Simulation summary

MnPd₄(110) (I4/m), t_film = 12.9 Å by DFT-r2SCAN (remark: not the ground state) => surface energy γ 1.86 J/m2
Pt₄S₃Se₃Te₂ (Cm) by r2SCAN+D3(BJ) => cell volume per atom 21.0 Å^3/atom
perovskite SmScO₃ by DFT-r2SCAN => calculated band-gap energy 1.02 eV; vs measured: SmScO3 (Pnma): optical gap = 5.55 eV (from extrapolating the direct absorption edge, at an unstated temperature, by spectroscopic ellipsometry, on a film)
CrIr₃ (Pm-3m), platinum incorporated on the chromium sublattice, 11.1% Pt doping by DFT-r2SCAN => mean density of states in a window of roughly ±0.4 eV centred on EF 0.756 states/eV per atom, spin polarization around the Fermi energy 24.94 %, total spin moment per cell 11.46 Bohr magnetons, highest spin moment of any atom 2.466 Bohr magnetons
Ti₄CoGe₃ (I4/mcm) by DFT-HSE06 (remark: doubtful: it includes the strain energy of another functional's geometry) => formation enthalpy -0.55 eV/atom
Y₂CF₂(11-20) (P-3m1), t_film = 5.4 Å by DFT-PBEsol => valence band maximum below the vacuum level 2.95 eV
Zr₆C₃O₂ (C2/m) by TM => mean density of states in a window of roughly ±0.4 eV centred on EF 0.307 states/eV per atom
PdAl₃ (P2₁/m), silicon incorporated on the aluminum sublattice (3-fold site), 1/36 substitution by vdW-DF2 (remark: doubtful: it includes the strain energy of another functional's geometry) => substitutional energy 1.51 eV
TiWNi₂Si₂ (P2₁/m) by DFT-r2SCAN => unit-cell edge length a 6.083 angstrom, lattice constant b 3.621 angstrom, c-axis length 6.927 angstrom, crystallographic density Dx 8.823 g cm⁻³, average nearest-neighbor distance 2.366 angstrom, β angle of the conventional unit cell 91.18 degrees
Zr₄Ag (I4/m) by DFT-r2SCAN => cell volume per atom 21.8 Å^3/atom
TiMo₂Al₂, thin (100)-oriented layer, thickness ≈ 10 Å, indices referred to the ordered cell, Co substituted for the outermost Al by optB88-vdW => WF 3.89 eV
Ga₄AlSb₅ (Cm), neutral vacant gallium site (site 3 of 4), 30-atom supercell, referenced to the pure elements by DFT-r2SCAN (remark: doubtful: it includes the strain energy of another functional's geometry) => formation energy 2.31 eV
MgAgP (F-43m), (110) surface, 8.6 Å film by DFT-r2SCAN => valence band maximum below the vacuum level 4.15 eV
PdFePt5 (Cm) by DFT-PBEsol (remark: doubtful: the cell and its end members may not have kept one structure) => ΔH_mix relative to PdPt₆ (C2/m) and PdFe₆ (C2/m) -86.56 meV/atom
HfNb₂Te₆ (C2/m), nanosheet, 2L by r2SCAN+rVV10 => WF 4.97 eV
In₃Ga₄AlAs₈ (Pm) by DFT-PBEsol => formation enthalpy -0.25 eV/atom